first-order quasi-harmonic phonons in HSE06 (with r2SCAN's k-mesh correction) predicts that CuZrNS [R3̄m] has a HSE06 volume at 300 K including vibrational effects of 14.43 Å³/atom and a fraction of the positive expansion contribution compensated by NTE modes (mode Grüneisen parameter γ_i < 0) at 300 K, calculated with HSE06 of 0.00 %.
first-order quasi-harmonic phonons in HSE06 (with r2SCAN's k-mesh correction) gives 2H-SiC [P6₃mc] a HSE06 volume at 300 K including vibrational effects of 10.37 Å³/atom and a fraction of the positive expansion contribution compensated by NTE modes (mode Grüneisen parameter γ_i < 0) at 300 K, calculated with HSE06 of 0.00 %. When it is measured, the volume is 10.34 Å³/atom (diffraction).